Computed values

* Sc<sub>2</sub>Se<sub>2</sub>Te (Immm, orthorhombic), +0.5% equibiaxial strain in (100): DFT (PBEsol) V/N 26.0 A^3/atom
* In3GaNSb3 (R3m): DFT (r2SCAN) V/N 28.4 A^3/atom
* ScPt<sub>2</sub>Ga (I-4m2, tetragonal): MACE-MPA-0 (machine-learned potential) V/N 16.3 A^3/atom
* Al4AsSb3 (P-4m2), -2% uniaxial strain along [100]: PET-MAD-S 1.6 (machine-learned potential) V/N 27.5 A^3/atom
* In<sub>4</sub>BNP<sub>4</sub> (Cm, monoclinic): hybrid DFT (HSE06) V/N 20.2 A^3/atom
* Nb3Au (Pm-3n), -1.5% biaxial strain in the (111) plane: DFT (r2SCAN) V/N 17.6 A^3/atom [expt.: unstrained Nb3Au (Pm-3n): volume 17.66 Å³/atom (diffraction)]
* In<sub>3</sub>Ga<sub>2</sub>N<sub>4</sub>As (R3m, rhombohedral): hybrid DFT (HSE06) V/N 15.9 A^3/atom
* SrZn<sub>2</sub>P<sub>2</sub> (I4/mmm, tetragonal): SCAN V/N 19.9 A^3/atom
* TiNbS (P4/nmm, tetragonal): rVV10 V/N 17.3 A^3/atom
* ordered Mg<sub>0.6</sub>Zn<sub>0.4</sub>O (R-3m, rhombohedral), +1.6% equibiaxial strain in (0001): rigid-ion Morse (force field) V/N 9.5 A^3/atom
* Cs<sub>2</sub>ThCl<sub>4</sub>I<sub>2</sub> (C2/m, monoclinic): DFT (PBEsol) V/N 38.1 A^3/atom
* Mg<sub>2</sub>CdZnTe<sub>4</sub> (R3m, rhombohedral): DFT (r2SCAN) V/N 26.1 A^3/atom